## SbNbS4 (space group #187), +2% biaxial strain in the (0001) plane
MS2 results
average DOS within approximately ±0.2 eV of the Fermi level: 0.691 states/eV per atom

## Cd3Tl (space group R-3m)
DFT-LDA results
remark: doubtful
Fermi-surface average of vF: 10.09 10⁵ m/s

## NaZnHBr2 (space group #47)
HSE06@PBE results
computed electronic band gap: 2.67 eV

## Al8C5 (space group #166)
r2SCAN meta-GGA results
computed electronic band gap: 0.00 eV

## Mo2Cr2CN3 (space group #156)
r2SCAN meta-GGA results
remark: doubtful: it includes the strain energy of another functional's geometry
enthalpy of formation: -0.38 eV/atom

## BaTiO3 (space group #221), on the lattice of SrTiO3
DFT (PBE) results
remark: without LO-TO splitting
top zone-centre optical mode: 496 cm⁻¹
lab value: unstrained BaTiO3 (P4mm): highest zone-centre phonon = 515 cm⁻¹ (single crystal, Raman)

## CdZn5O6 (space group #156), -1% biaxial strain in the (0001) plane
DFT (PBE) results
computed min. direct gap: 0.189 eV

## AlCu (space group #2), +2% uniaxial strain along [001]
EAM (force field) results
energy relative to the unstrained structure: 3.146 meV/atom
axial stress under uniaxial loading (tensile positive): 3.558 GPa